Simulation summary

As measured, unstrained AgCuS (room-temperature orthorhombic (beta), Cmc21) has a band gap of 0.9 eV (optical diffuse reflectance).
Q: What does mBJ give for AgCuS (Cmcm) (-1% biaxial strain in the (001) plane)?
A: The theoretical smallest direct gap is 0.506 eV.

Task: estimate the r2SCAN-L result for trigonal CaTlO6I (P312).
Answer: theoretical smallest direct gap 1.909 eV

Task: estimate the QSGW result for AlTaO4 (Cmcm).
Answer: theoretical smallest direct gap 7.662 eV

Q: What does vdW-DF-cx give for monoclinic C2H4N2Se2 (P2_1/c)?
A: The theoretical smallest direct gap is 1.736 eV.

Q: What does DFT-HSE06 give for orthorhombic Al3In3P2As3Sb (Pmm2)?
A: The theoretical smallest direct gap is 1.296 eV.

Q: What does DFT-HSE06 give for hexagonal Hg3S2Se (P6_3mc) (+3% biaxial strain in the (0001) plane)?
A: The theoretical smallest direct gap is 0.162 eV, the energy relative to the unstrained cell is 14.47 meV/atom and the mean in-plane stress, positive in tension is 2.696 GPa.

Q: What does DFT-HSE06 give for P3Cl14Br (I4/m) (-3% uniaxial strain along [110], other dimensions held)?
A: The theoretical smallest direct gap is 2.952 eV.

As measured, BaBi2O6 (P-31m) has an optical gap of 2.6 eV (diffuse reflectance).
Task: estimate the DFT-HSE06 result for trigonal BaBi2O6 (P-31m).
Answer: theoretical smallest direct gap 2.857 eV

Experiment gives Ba2In2O5 (Ima2) an optical gap of 2.94 eV (at an unstated temperature, by diffuse reflectance spectroscopy, on a polycrystal).
Q: What does DFT-r2SCAN give for Ba2In2O5 (Ima2) (+2% uniaxial strain along [010])?
A: The theoretical smallest direct gap is 1.403 eV.

Task: estimate the HSE06+D3 result for monoclinic C5FeO5 (C2/c) (at 1 GPa).
Answer: theoretical smallest direct gap 4.867 eV

Task: estimate the DFT-HSE06 result for tetragonal Ag2PbSiO4 (I-4) (at 16 GPa).
Answer: theoretical smallest direct gap 2.462 eV

Q: What does DFT-HSE06 give for monoclinic CsRbAg6Te4 (C2/m) (+1.6% uniaxial strain along [001], other dimensions held)?
A: The theoretical smallest direct gap is 2.995 eV, the energy relative to the unstrained cell is 0.566 meV/atom and the uniaxial stress, positive in tension is 0.275 GPa.

Q: What does DFT-PBEsol give for rhombohedral MgGa2GeO6 (R3)?
A: The theoretical smallest direct gap is 3.166 eV.

Task: estimate the HISS result for rhombohedral RbPbCl3 (R-3c).
Answer: theoretical smallest direct gap 3.637 eV

Task: estimate the DFT-PBEsol result for monoclinic YSc2Al2N5 (C2/m).
Answer: theoretical smallest direct gap 1.094 eV

As measured, C8H22N2O20 (P-1) at ambient pressure has an optical gap of 4.01 eV.
Task: estimate the HSE06+D3(BJ) result for triclinic C8H22N2O20 (P-1) (at 3 GPa).
Answer: theoretical smallest direct gap 4.762 eV